Simulation summary

Q: What does HSE give for 2H-CuScO2 in P63/mmc, hexagonal (+0.75% axial strain in the [0001] direction)?
A: The V/N is 12.9 Å^3/atom.
Experiment gives unstrained CuScO2 (P63/mmc) a volume of 12.78 Å³/atom (200 K, diffraction).

Task: estimate the PET-OMAD-S (machine-learned potential) result for Hf4B3C in Pm-3m, cubic.
Answer: V/N 13.4 Å^3/atom

Task: estimate the MACE-MPA-0 (machine-learned potential) result for Ta2CaBaO6 in P4/mmm, tetragonal.
Answer: V/N 13.5 Å^3/atom

Q: What does r²SCAN give for Ti3TaC3 in Cmcm (-1.6% biaxial strain in the (010) plane)?
A: The V/N is 11.4 Å^3/atom.

Task: estimate the r²SCAN result for Al3Co2Mo in P4/mmm, tetragonal.
Answer: V/N 12.5 Å^3/atom

Q: What does rev-vdW-DF2 give for W2V2S5Te3 in Pm (-2.25% biaxial strain in the (100) plane)?
A: The V/N is 20.0 Å^3/atom.

Task: estimate the HSE result for TaSrH7 in P21/m, monoclinic (at a pressure of 6 GPa).
Answer: V/N 8.9 Å^3/atom

Task: estimate the GGA-PBEsol result for Sn2AgPd3Sb6 in R-3, rhombohedral.
Answer: V/N 23.1 Å^3/atom

Task: estimate the r²SCAN result for Mg6Cr in Fm-3m, cubic (remark: not the ground state).
Answer: V/N 23.3 Å^3/atom

Task: estimate the r²SCAN result for LaPdCuZn in R3m (-0.5% biaxial strain in the (0001) plane).
Answer: V/N 20.0 Å^3/atom

Q: What does PBE+U give for Fe8Ti4Eu in I4/mmm, tetragonal?
A: The V/N is 14.1 Å^3/atom.

Q: What does SOGGA give for In2Ba3As2P2 in Cm, monoclinic (ε_biax = +0.75% in the (001) plane)?
A: The V/N is 29.2 Å^3/atom.

Task: estimate the SevenNet-l3i5+D3(BJ) (machine-learned potential) result for Hf3GeO8 in I-42m, tetragonal.
Answer: V/N 10.8 Å^3/atom

Q: What does r2SCAN+rVV10 give for tetradymite (Bi2STe2) in R-3m?
A: The V/N is 31.9 Å^3/atom.
Experiment gives it a volume of 32.29 Å³/atom (diffraction).

Task: estimate the r²SCAN result for Cu3AgRu2 in Amm2, orthorhombic (-1.5% axial strain in the [001] direction).
Answer: V/N 13.3 Å^3/atom

Q: What does HISS give for VNi2Al in P4/mmm (+2% biaxial strain in the (001) plane)?
A: The V/N is 11.7 Å^3/atom.

Q: What does GGA-PBEsol give for InCoFeHf in F-43m, cubic?
A: The V/N is 14.4 Å^3/atom.

Task: estimate the GGA-PBEsol result for Sc2Te3 in Fddd, orthorhombic (at a pressure of 0.5 GPa).
Answer: V/N 28.2 Å^3/atom
Experimentally, Sc2Te3 (Fddd) at ambient pressure has a volume of 29.41 Å³/atom (298 K, diffraction).

Q: What does GGA-PBEsol give for Mn6LuSe8 in Fm-3m, cubic (+2% axial strain in the [111] direction) (remark: not the ground state)?
A: The V/N is 28.1 Å^3/atom.

Q: What does rVV10 give for C20H46N2O2Zn2 in P-1, triclinic (remark: doubtful: the cell isn't fully relaxed)?
A: The V/N is 8.1 Å^3/atom.
Experiment gives it a volume of 8.55 Å³/atom (100 K, diffraction).

Q: What does PET-OMAD-S (machine-learned potential) give for La4Ge2SSe in Cmmm (at 0.5 GPa)?
A: The V/N is 27.7 Å^3/atom.

Q: What does GGA-PBEsol give for SnCuAu2 in Fm-3m, cubic?
A: The V/N is 17.3 Å^3/atom.

Task: estimate the r²SCAN result for Cr2Mo3 in P4/mmm, tetragonal.
Answer: V/N 14.0 Å^3/atom

Task: estimate the GGA-PBEsol result for ZrPd2O6 in P-31m.
Answer: V/N 11.2 Å^3/atom